First-principles data

According to MS-PBEl, CaSiN2 (space group Cmce) has a volume per atom of 12.9 Å³/atom. Experiment gives CaSiN2 (Pbca) a volume of 12.11 Å³/atom (150 K, diffraction).

According to PET-OMat-S+D3(BJ) (machine-learned potential), AgBS2 (space group C2/c) has a volume per atom of 18.7 Å³/atom.

At the rSCAN level, Li2GeSe3 (space group Imm2) (+2% biaxial strain in the (001) plane) shows a volume per atom of 24.0 Å³/atom.

At the SCAN+rVV10 level, W$_2$TiSi$_2$C$_5$ (space group No. 156) shows a volume per atom of 11.8 Å³/atom.

According to r2SCAN, Ta$_2$NiIrPt$_2$Zn$_2$ (space group No. 21) has a volume per atom of 14.6 Å³/atom.

At the r2SCAN+SOC level, intermetallic SrPt$_2$ZnCd (space group No. 119) shows a volume per atom of 21.2 Å³/atom.

According to SevenNet-l3i5 (machine-learned potential), ThCr2Si2-type SrCo2Si2 (space group I4/mmm) has a volume per atom of 16.7 Å³/atom.

At the PET-MAD-S 1.6 (machine-learned potential) level, rhodium boride (RhB$_2$) (space group No. 59) shows a volume per atom of 9.2 Å³/atom.

According to r2SCAN, Cs4GaBr5 (space group I4) has a volume per atom of 45.5 Å³/atom.

According to PBEsol, Nb2VRh (space group P4/mmm) (+1.5% biaxial strain in the (001) plane) has a volume per atom of 15.6 Å³/atom.

According to MS1, B19 WIr has a volume per atom of 14.6 Å³/atom. In experiments on WIr (Pmma), the volume is 14.78 Å³/atom (diffraction).

At the HSE06 level, Nb2Ti3Ir (space group R-3m) shows a volume per atom of 16.8 Å³/atom.

At the LDA level, SnSiGe$_4$N$_8$ (space group No. 6) shows a volume per atom of 12.2 Å³/atom.

According to PBEsol, Cd4SO3 (space group Cm) has a volume per atom of 17.9 Å³/atom.

According to HSE06, intermetallic Pd$_2$Tl$_3$ (space group No. 164) has a volume per atom of 22.3 Å³/atom.

At the PBEsol level, In$_5$P$_4$As (space group No. 119) shows a volume per atom of 25.9 Å³/atom.